Calculated properties

DFT-PBE predicts that RuPbGeTaO$_6$ (space group F$\bar{4}$3m, no. 216) has a net magnetization of 0.10 μB/atom.
DFT-PBEsol predicts that CrFeCoSi (space group F$\bar{4}$3m, no. 216) (at 5 gigapascals) has a net magnetization of 0.64 μB/atom. Experiment gives CrFeCoSi (alloy, Fm-3m) at ambient pressure a saturation moment per atom of 0.705 μB (saturation magnetization).
WC predicts that HfTaTi$_2$O$_8$ (space group Cmmm, no. 65) has a net magnetization of 0.08 μB/atom.
DFT (LDA) predicts that MnFeNi6 (space group P4/mmm) has a net magnetization of 1.18 μB/atom.
DFT (r2SCAN) predicts that VC (space group P$\bar{6}$m2, no. 187) has a net magnetization of 0.41 μB/atom.
DFT (r2SCAN) gives LaCrSi2O7 (space group Cmme) a net magnetization of 0.27 μB/atom.
DFT-PBE gives LaFe4Sb12 (space group Im-3) (+0.75% biaxial strain in the (111) plane) a net magnetization of 0.06 μB/atom.
DFT (r2SCAN) gives Pt$_2$MnSe$_3$ (space group P$\bar{3}$m1, no. 164) a net magnetization of 0.76 μB/atom.
DFT (LDA) gives Cd2MnSeTe2 (space group Imm2) (-1% biaxial strain in the (001) plane) a net magnetization of 0.83 μB/atom.
DFT-PBE gives Lu$_3$Mn$_9$Ni$_2$ (space group Immm, no. 71) a net magnetization of 0.09 μB/atom.
DFT-PBE gives Nd$_2$VCrO$_6$ (space group P4/mmm, no. 123) (at 8 gigapascals) a net magnetization of 1.05 μB/atom.
DFT (LDA) gives barium monoferrite (BaFe$_2$S$_4$) (uniaxially strained by +1% along [100]) a net magnetization of 0.00 μB/atom.
DFT-PBEsol predicts that α-Co (space group P6$_3$/mmc, no. 194) (at 15 gigapascals) has a net magnetization of 1.53 μB/atom. In the lab, Co (P63/mmc) at ambient pressure shows a saturation moment per atom of 1.7 μB (bulk).
DFT-PBEsol gives hexagonal MnSb (lattice parameters set to MnBi values) a net magnetization of 1.69 μB/atom. Experimentally, unstrained MnSb (NiAs type, P63/mmc) has a saturation moment per atom of 1.75 μB (extrapolated to 0 K).
rSCAN gives PtVSi (space group P6$_3$/mmc, no. 194) a net magnetization of 0.78 μB/atom.
DFT (LDA) gives TaMo$_3$S$_5$Se$_3$ (space group P3m1, no. 156) ((0001) biaxial strain, ε = +2%) a net magnetization of 0.00 μB/atom.